Calculated properties

| crystal | space group | system | functional | remark | result | experiment |
|---|---|---|---|---|---|---|
| rock-salt NbC | - | on the r2SCAN structure | RPA | - | formation energy -0.66 eV per atom | formation enthalpy -138.9 kJ/mol (298 K) |
| hexagonal close-packed Os | - | - | optB86b-vdW | - | single-crystal elastic constant C33 851 GPa; single-crystal elastic constant C44 262 GPa; single-crystal elastic constant C66 263 GPa | C33 819.9 GPa (single crystal, 300 K), C44 270 GPa (single crystal), C66 268 GPa (single crystal) |
| orthorhombic VInO₄ | - | - | BEEF-vdW | - | incompressibility 77 GPa | bulk modulus 69 GPa (CrVO4-type) |
| tetragonal KN₃ | - | - | LDA | - | lattice parameter a 5.910 Å; c-axis length 6.741 Å | a = 6.09, c = 7.06 Å (tetragonal, F5_2) |
| Pd2TiIn | Fm-3m | - | PBE+D3 | - | formation energy -0.59 eV per atom | - |
| fayalite (Fe₂SiO₄) | - | - | revPBE+D3 | D3 may have made this false | atomic volume 10.9 Å³ per atom | volume 10.97 Å³/atom (293 K, diffraction) |
| Li₂MoO₆Te | P2₁/c | - | HSE06 | - | formation energy -1.80 eV per atom | - |
| Ba3ThSe7 | Imm2 | - | vdW-DF-cx | - | atomic volume 30.8 Å³ per atom | - |